DFT (r2SCAN) gives NaSmTiO4 (P4/nmm) (remark: 4f levels left out) a pressure derivative of the band gap of 21.6 meV/GPa, a calculated ∂Eg/∂(ln V) of -2.72 eV, a calculated slope of the minimum direct gap vs. ln(V/V0) of -3.64 eV and an incompressibility K of 126 GPa. r²SCAN+rVV10 gives Bi₂CdS₄ (C2/m) a pressure derivative of the band gap of -47.1 meV/GPa, a calculated ∂Eg/∂(ln V) of 1.90 eV, a calculated slope of the minimum direct gap vs. ln(V/V0) of 2.17 eV and an incompressibility K of 40.3 GPa. r²SCAN+rVV10 gives C₂₄H₂₈LiN₈PrS₄ (I4̄) (remark: 4f levels left out) a pressure derivative of the band gap of -64.6 meV/GPa, a calculated ∂Eg/∂(ln V) of 1.06 eV, a calculated slope of the minimum direct gap vs. ln(V/V0) of 1.06 eV and an incompressibility K of 16.4 GPa. r²SCAN+U predicts that AlCrF₆ (Fm3̄m) has a pressure derivative of the band gap of 25.0 meV/GPa, a calculated ∂Eg/∂(ln V) of -3.24 eV, a calculated slope of the minimum direct gap vs. ln(V/V0) of -3.24 eV, a d ln M/d ln V of 0.06 and an incompressibility K of 129 GPa. r²SCAN+rVV10 gives C12H12O4 (C2/m) a pressure derivative of the band gap of -18.4 meV/GPa, a calculated ∂Eg/∂(ln V) of 0.25 eV, a calculated slope of the minimum direct gap vs. ln(V/V0) of 0.29 eV and an incompressibility K of 13.3 GPa. r²SCAN+U predicts that BiNiPtO6 (P42nm) has a pressure derivative of the band gap of -1.1 meV/GPa, a calculated ∂Eg/∂(ln V) of 0.20 eV, a calculated slope of the minimum direct gap vs. ln(V/V0) of 0.19 eV, a d ln M/d ln V of 0.13 and an incompressibility K of 179 GPa. DFT (r2SCAN) predicts that SrSb2B4O12 (C2/c) has a pressure derivative of the band gap of 78.8 meV/GPa, a calculated ∂Eg/∂(ln V) of -6.23 eV and an incompressibility K of 79.2 GPa. r²SCAN+U predicts that CaNiSi₂O₆ (C2/c) has a pressure derivative of the band gap of 24.5 meV/GPa, a calculated ∂Eg/∂(ln V) of -2.96 eV, a d ln M/d ln V of 0.00 and an incompressibility K of 121 GPa. Experiment gives CaNiSi2O6 (C2/c) a bulk modulus of 124 GPa (single crystal, single-crystal X-ray P-V data to 7.76 GPa). r²SCAN+U predicts that Sr₃Mn₂O₈ (R3̄m) has a pressure derivative of the band gap of 3.9 meV/GPa, a calculated ∂Eg/∂(ln V) of -0.35 eV, a calculated slope of the minimum direct gap vs. ln(V/V0) of -0.34 eV, a d ln M/d ln V of 0.14 and an incompressibility K of 89.7 GPa. DFT (r2SCAN) predicts that MgRh2SnO6 (R3) has a pressure derivative of the band gap of 14.8 meV/GPa, a calculated ∂Eg/∂(ln V) of -3.00 eV, a calculated slope of the minimum direct gap vs. ln(V/V0) of -3.01 eV and an incompressibility K of 203 GPa. DFT (r2SCAN) gives AgZrO(PO4) (C2/c) a pressure derivative of the band gap of -8.3 meV/GPa, a calculated ∂Eg/∂(ln V) of 0.68 eV, a calculated slope of the minimum direct gap vs. ln(V/V0) of 0.77 eV and an incompressibility K of 82.0 GPa. DFT (r2SCAN) gives CaAl4O7 (C2/c) a pressure derivative of the band gap of 50.6 meV/GPa, a calculated ∂Eg/∂(ln V) of -6.23 eV, a calculated slope of the minimum direct gap vs. ln(V/V0) of -6.23 eV and an incompressibility K of 123 GPa. In the lab, CaAl4O7 (C2/c) shows a bulk modulus of 123 GPa (single crystal, high-pressure synchrotron single-crystal X-ray diffraction).